Calculated properties

Task: estimate the PBE+D3 result for selenium at the phosphorus position (site 5 of 5) in In₆P₅As [P3m1] (1/15 substitution) (remark: doubtful: it includes the strain energy of another functional's geometry).
Answer: energy of substitution 0.12 eV

Q: What does DFT-r2SCAN give for the (112̄0) face of InGa₂AlSb₄ [R3m] (6.6 Å thin film)?
A: The ionization potential is 4.90 eV.

Task: estimate the MACE-MPA-0 (machine-learned potential) result for LaScO3 [P21/m].
Answer: K_0 96 GPa

Q: What does DFT-PBE give for a neutral Ge vacancy in rutile GeO2 [P42/mnm] (24-atom cell)?
A: The theoretical maximum gap around the Fermi energy is 1.568 eV and the theoretical energy gap between occupied and unoccupied states is 0.000 eV.
Experiment gives undoped GeO2 (rutile, P42/mnm) a band gap of 4.68 eV (10 K, optical absorption).